DFT results

crystal & space group & theory & remark & result & lab value \\
\hline
La1 P2 Rh1 Ru1 & No. 119 & DFT-r2SCAN & - & lightness (L*) 73; CIELAB a* 3; b* value -1; chroma in the CIE L*a*b* colour space 4 & - \\
C13H10BF2N3 & Cc & r2SCAN+rVV10 & - & electron effective mass along the b axis 2.0 mₑ; m$_e$* along c 3.5 mₑ; electron effective mass perpendicular to the bc plane 46 mₑ & - \\
Cs2YAcS4 & P2/m & r2SCAN+rVV10 & - & principal component of the electric field gradient at the yttrium site 3.10 ×10²¹ V/m²; EFG asymmetry (Y) 0.17; principal component of the electric field gradient at the actinium site 19.0 ×10²¹ V/m²; EFG asymmetry (Ac) 0.63 & - \\
MgRu$_2$P$_2$ & I4/mmm, no. 139 & DFT-r2SCAN & - & ruthenium 4d density of states at the Fermi energy per eV per ruthenium atom 0.46; phosphorus 3p density of states at the Fermi energy per eV per phosphorus atom 0.16 & - \\
C$_{10}$H$_8$Cl$_2$MnN$_2$ & Pban, no. 50 & r2SCAN+rVV10 & - & CB effective mass m$_n$* within the layers 2.6 mₑ; conduction-band density-of-states effective mass 6.3 mₑ; 300 K effective density of conduction-band states N$_C$ 4e+20 cm^-3; energy offset of the next same-spin conduction band 0.00 eV; effective mass (holes) 9.4 mₑ; in-plane effective mass of holes 6.3 mₑ & - \\
SnTaNbO$_6$ & Cm, no. 8 & r2SCAN + spin-orbit coupling & - & valence-band spin-splitting energy 16 meV; conduction-band spin splitting 0.00 meV; coefficient α of the linear-in-k spin splitting in the conduction band 0.14 eV Å & - \\
NaMnIn$_2$Cl$_5$ & Cmc2$_1$, no. 36 & r2SCAN+U+rVV10 & - & a-axis hole effective mass 1.2 mₑ; m$_h$* along c 1.3 mₑ; hole effective mass along [010] 6.5 mₑ & - \\
Dy(SO$_4$)F & Pnma, no. 62 & DFT-r2SCAN & 4f levels left out & distance to the convex hull 0.0 meV atom⁻¹; ρ$_{calc}$ 5.03 g/cm3 & - \\
Nb$_3$NiRu$_2$ & Cmmm, no. 65 & DFT-r2SCAN & - & resistivity–mean free path product along the worst axis 37.1 ×10⁻¹⁶ Ω m² & - \\
CaNi$_2$Sb$_2$ & P4/nmm, no. 129 & DFT-r2SCAN & - & nearest-neighbour Ni–Sb distance 2.50 Å; nearest-neighbour Ca–Ni distance 3.27 Å & - \\
BaVO3 & Pm-3m & r2SCAN+U & - & bulk modulus B$_0$ 179 GPa & - \\
Ta$_2$Ni$_3$Zn & P6$_3$/mmc, no. 194 & DFT-r2SCAN & - & tantalum 5d density of states at the Fermi energy per eV per tantalum atom 1.20; nickel 3d density of states at the Fermi energy per eV per nickel atom 0.57; zinc 3d density of states at the Fermi energy per eV per zinc atom 0.024 & - \\
KTlNbCl$_6$ & P$\bar{3}$1c, no. 163 & r2SCAN+rVV10 & - & modulus of the chlorine nuclear quadrupole coupling e²Qq/h 15.6 MHz; highest pure quadrupole resonance frequency of chlorine 8.52 MHz & - \\
LaPdAu$_2$ & Cmcm, no. 63 & DFT-r2SCAN & - & density of electronic states at ε$_F$ 0.33 per eV per atom & - \\
Ba2NiPo3O12 & R-3m & DFT-r2SCAN & - & density of electronic states at ε$_F$ 0.10 per eV per atom & - \\
ThPd$_2$Ge$_2$ & I4/mmm, no. 139 & DFT-r2SCAN & - & volume-normalized absorption cross section of a small nanosphere in water (400–700 nm) 19 μm²/μm³; volume-normalized absorption cross section of a small nanosphere in water (700–1350 nm) 7.3 μm²/μm³ & - \\
CaB$_2$S$_4$ & P2$_1$/c, no. 14 & DFT-r2SCAN & - & hydrostatic pressure coefficient of the energy gap -23.5 meV/GPa; calculated bandgap volume deformation potential α$_V$ 1.17 eV; calculated dE_g^dir/d ln V 1.17 eV; hydrostatic bulk modulus 49.9 GPa & - \\
GeNbS$_2$ & P6$_3$/mmc, no. 194 & DFT-r2SCAN & - & density of electronic states at ε$_F$ 0.29 per eV per atom & - \\
Sr$_4$As$_2$Se & Fd$\bar{3}$m, no. 227 & r2SCAN+rVV10 & - & hydrostatic pressure coefficient of the energy gap -9.5 meV/GPa; calculated bandgap volume deformation potential α$_V$ 0.31 eV; calculated dE_g^dir/d ln V 0.31 eV; hydrostatic bulk modulus 32.6 GPa & - \\
half-Heusler TiCoSb & - & DFT-r2SCAN & - & Pugh's ratio B/G 1.82; longitudinal sound velocity v$_L$ 5.94 km s⁻¹; shear wave velocity 3.35 km s⁻¹; v$_m$ 3.72 km s⁻¹; Debye temperature (Θ$_D$) 434 K; minimum lattice contribution to the thermal conductivity 1.1 W/m-K & longitudinal speed of sound 5.699 km/s, transverse speed of sound 3.23 km/s (half-Heusler, ceramic), Debye temperature 416 K (polycrystal, from elastic constants, from speeds of sound) \\
Hf$_5$RuZn$_4$ & P4/mmm, no. 123 & DFT-r2SCAN & - & average interband contribution to Im(ε) in the 800–2500 nm range 30 & - \\
RbNbNiS$_3$ & P2$_1$/m, no. 11 & DFT-r2SCAN & - & solar absorptance at zero transmittance 71 %; T$_{vis}$ of a 10 nm film 52 %; energy width ΔE of the hyperbolic window 0.17 eV; average interband contribution to Im(ε) in the 800–2500 nm range 5.6 & - \\
CaZn & Cmcm, no. 63 & DFT-r2SCAN & - & modulus of the zinc nuclear quadrupole coupling e²Qq/h 11.4 MHz; highest pure quadrupole resonance frequency of zinc 3.15 MHz & - \\
YAsO$_3$ & R$\bar{3}$, no. 148 & r2SCAN+rVV10 shifted to the HSE06 gap & - & refractive index perpendicular to the c axis at 589 nm 1.90; c-axis refractive index at 589 nm 1.84 & - \\